Simulation summary

1. PdGeF6 in #166: r²SCAN (remark: doubtful: it relaxed to a cell whose proportions differ from the given one's by over 8%) V/N 15.2 Å³/atom
2. MgV2Rh3 in #123: HSE bulk modulus 162 GPa
3. B2 PdCu: PBEsol+SOC density of states within about 0.2 eV of the Fermi energy 1.007 states/eV per atom
4. In4GeS3 in #139, +2% uniaxial strain along [100]: optB86b-vdW density of states within about 0.2 eV of the Fermi energy 0.256 states/eV per atom
5. ordered Ga0.5Al0.5N in #115, +1.6% biaxial strain in the (001) plane: QSGW (remark: doubtful: the differences between the cells may be largely numerical noise or rounding) theoretical lowest direct bandgap 4.822 eV
6. ordered Ga0.625Al0.375P0.625As0.375 in #156: r²SCAN (remark: doubtful) lattice contribution to the c-axis thermal conductivity at 300 K 24.10 W m-1 K-1
7. gamma-H4NBr in #129: DFT-LDA (remark: without LO-TO splitting) ω_max(Γ) 3060 cm⁻¹ [lab value: H4NBr (phase II, disordered cubic (CsCl type), P-43m): highest zone-centre phonon 3135 cm⁻¹ (single crystal, 300 K, F2 N-H stretch (nu3), highest Raman-active fundamental, Raman scattering)]
8. ordered AuMg0.5Zn0.5 in #123, on the lattice of Au2AgZn: GGA-PBEsol (remark: without LO-TO splitting) ω_max(Γ) 246 cm⁻¹
9. ZnTl2Se4 in #111: GGA-PBEsol lowest zone-centre optic mode frequency (negative when imaginary) 36.81 cm⁻¹
10. AgLiAl2Se4 in I-4: r²SCAN orientationally averaged effective hole mass (harmonic average) 1.442 m_0, maximum phonon frequency at Γ (simulation cell) 367.8 cm⁻¹
11. MgSnBi2 in I-42d: DFT-LDA formation energy 0.01 eV per atom
12. defect chalcopyrite MnGa2Se4, -3.6% biaxial strain in the (001) plane: PET-OMat-S (machine-learned potential) V/N 24.9 Å³/atom [lab value: unstrained MnGa2Se4 (I-4): volume 24.76 Å³/atom (diffraction)]